Calculated properties

Within the learned potential PET-MAD, at its own relaxed structure and not DFT's, ZrCa10O12 in P2/m is found to have a volume V after geometry optimisation with a machine-learned force field of 14.20 Å³ per atom, a MLFF-predicted E_form after MLFF relaxation of -3.177 eV atom⁻¹ and a formation energy with respect to competing phases, with relaxations and energies from the same ML interatomic potential of 125 meV/atom.
Ru2Hf in P63/mmc was studied in the learned potential PET-MAD, at its own relaxed structure and not DFT's, where its volume V after geometry optimisation with a machine-learned force field equals 16.10 Å³ per atom, its MLFF-predicted E_form after MLFF relaxation equals -0.406 eV atom⁻¹ and its formation energy with respect to competing phases, with relaxations and energies from the same ML interatomic potential equals 178 meV/atom.
Within the learned potential PET-MAD, at its own relaxed structure and not DFT's, tantalum trisulphide in P-1 is found to have a volume V after geometry optimisation with a machine-learned force field of 19.66 Å³ per atom, a MLFF-predicted E_form after MLFF relaxation of -0.885 eV atom⁻¹ and a formation energy with respect to competing phases, with relaxations and energies from the same ML interatomic potential of 66 meV/atom. Experiment gives TaS3 (P21/m) a volume of 18.56 Å³/atom (diffraction).
AlMnCa2N3 in Cmcm was studied in the learned potential PET-OMATPES, at its own relaxed structure and not DFT's, where its volume V after geometry optimisation with a machine-learned force field equals 13.84 Å³ per atom, its MLFF-predicted E_form after MLFF relaxation equals -0.970 eV atom⁻¹ and its formation energy with respect to competing phases, with relaxations and energies from the same ML interatomic potential equals 189 meV/atom.
AgBaP2 in C2/m was studied in the learned potential PET-MAD, at its own relaxed structure and not DFT's, where its volume V after geometry optimisation with a machine-learned force field equals 23.05 Å³ per atom, its MLFF-predicted E_form after MLFF relaxation equals -0.683 eV atom⁻¹ and its formation energy with respect to competing phases, with relaxations and energies from the same ML interatomic potential equals 82 meV/atom.
Within the learned potential PET-MAD, at its own relaxed structure and not DFT's, calcium metagermanate in I4 is found to have a volume V after geometry optimisation with a machine-learned force field of 19.34 Å³ per atom, a MLFF-predicted E_form after MLFF relaxation of -2.382 eV atom⁻¹ and a formation energy with respect to competing phases, with relaxations and energies from the same ML interatomic potential of 158 meV/atom. In the lab, CaGeO3 (P-1) shows a formation enthalpy of -1280 kJ/mol (298 K, thermochemical tables). In the lab, CaGeO3 (Pnma) shows a volume of 10.32 Å³/atom (diffraction).
Ca3Cu10N6 in Cmmm was studied in the learned potential PET-MAD, at its own relaxed structure and not DFT's, where its volume V after geometry optimisation with a machine-learned force field equals 12.62 Å³ per atom, its MLFF-predicted E_form after MLFF relaxation equals -0.114 eV atom⁻¹ and its formation energy with respect to competing phases, with relaxations and energies from the same ML interatomic potential equals 198 meV/atom.
Bi2Ca in Cmcm was studied in the learned potential PET-MAD, at its own relaxed structure and not DFT's, where its volume V after geometry optimisation with a machine-learned force field equals 31.34 Å³ per atom, its MLFF-predicted E_form after MLFF relaxation equals -0.626 eV atom⁻¹ and its formation energy with respect to competing phases, with relaxations and energies from the same ML interatomic potential equals -1 meV/atom. As measured, it has a volume of 30.82 Å³/atom (diffraction).